DFT results

GW (G0W0 from PBE) run on Na2CoGaO4 in P-3m1 finished: computed direct band gap = 1.986 eV
HSE06@PBE run on SnGeSi4O12 in C2, 8 GPa finished: computed direct band gap = 5.851 eV
DFT-HSE06 run on BN in Fmm2, 1 GPa finished: computed direct band gap = 5.886 eV; vs measured: BN (hexagonal (layered), P63/mmc): smallest direct gap 6.42 eV (film, 300 K, photocurrent excitation spectroscopy)
SCAN run on Li2VNbO6 (lithium vanadium niobium oxide) in R-3 finished: computed direct band gap = 1.639 eV
DFT-PBE run on Ag3HBr2 in P-3m1 finished: computed direct band gap = 0.649 eV
HSE06@PBE run on AlN (aluminum nitride) in P-6m2 finished: computed direct band gap = 2.764 eV; vs measured: AlN (F-43m): smallest direct gap 5.93 eV (film, spectroscopic ellipsometry)
DFT-PBEsol run on MgZnTe2 (magnesium zinc telluride) in R3m, uniaxial [11-20] strain of -1% finished: computed direct band gap = 1.275 eV
GW (G0W0 from PBE) run on HfSSe in P3m1 finished: computed direct band gap = 2.567 eV
DFT-HSE06 run on wurtzite InN in P6_3mc finished: computed direct band gap = 0.537 eV; vs measured: band gap 0.7 eV (wurtzite, 298 K, approximate)
HSE06@PBE run on Na4H3F in Pm-3m, +1% strain along the [110] axis, no transverse cell relaxation finished: computed direct band gap = 5.859 eV
optB88-vdW run on wurtzite SiGe in P63mc finished: computed direct band gap = 0.481 eV
HSE06@PBE run on La5AlO9 (lanthanum aluminum oxide) in R3 finished: computed direct band gap = 5.971 eV
DFT-PBEsol run on GaF3 (gallium fluoride) in R-3c, same cell size and shape as AlF3 finished: computed direct band gap = 4.855 eV; vs measured: unstrained GaF3 (rhombohedral, R-3c): band gap 9.6 eV
DFT-HSE06 run on RbF in Fm-3m, -1% uniaxial strain along [110] finished: computed direct band gap = 8.315 eV; vs measured: unstrained RbF (cubic NaCl, Fm-3m): band gap 10.0 eV
PBE+D3(BJ) run on In2SeS in P-6m2, at 0.5 GPa finished: computed direct band gap = 0.402 eV
GW (G0W0 from PBE) run on AgAlO2 in P63/mmc finished: computed direct band gap = 3.666 eV
DFT-PBE run on Ge3Si3N8 in R3 finished: computed direct band gap = 3.162 eV
HSE06@PBE run on In4Se3S in P3m1 finished: computed direct band gap = 1.074 eV
DFT (LDA) run on Sc4InN5 in Immm finished: computed direct band gap = 0.662 eV
PBE0 run on Mg3Zn3Ga4N8 (magnesium zinc gallium nitride) in C2, same cell size and shape as Mg3Zn3Al4N8 finished: computed direct band gap = 3.323 eV
PBE+D3(BJ) run on BiSe2 (bismuth selenide) in C2/m finished: computed direct band gap = 0.679 eV
GW (G0W0 from PBE) run on anatase-type SnO2, -3% strain along the [110] axis, no transverse cell relaxation finished: computed direct band gap = 3.818 eV; vs measured: unstrained SnO2 (rutile, P42/mnm): band gap 3.8 eV (powder, UV-vis-NIR diffuse reflectance)
B3LYP run on TiO2 (titanium oxide) in P6_222, +1% equibiaxial strain in (10-10) finished: computed direct band gap = 5.137 eV; vs measured: unstrained TiO2 (anatase, I41/amd): smallest direct gap 3.5 eV
DFT-PBEsol run on GeSi2N4 in P2_1/m, uniaxial [010] strain of +2% finished: computed direct band gap = 3.694 eV
revTPSS run on CdHgS2 (cadmium mercury sulfide) in Pmn2_1 finished: computed direct band gap = 0.360 eV
PBE0 run on CaMgAsI in Pmm2, +1.5% equibiaxial strain in (001) finished: computed direct band gap = 2.819 eV
PBE0@PBE run on Pb6OS5 in C2/m finished: computed direct band gap = 1.198 eV
DFT-r2SCAN run on BaSrZrHfO6 in Pmmm finished: computed direct band gap = 4.054 eV
revPBE run on Ge2SSe in Pmm2 finished: computed direct band gap = 0.166 eV; vs measured: Ge2SSe (alloy, Pnma): smallest direct gap 1.38 eV (polarised absorption and photoreflectance)
HSE06@PBE run on Li2TaNbO6 (lithium tantalum niobium oxide) in Fm-3m, 5 GPa finished: computed direct band gap = 3.887 eV
DFT (LDA) run on cubic CsCdBr3 finished: computed direct band gap = 1.129 eV; vs measured: CsCdBr3 (P63/mmc): optical gap 4.1 eV (experimental value quoted from earlier work)
HSE06@PBE run on AlGaN2 (aluminum gallium nitride) in P3m1, -3% (11-20) biaxial strain, out-of-plane dimension fixed finished: computed direct band gap = 4.704 eV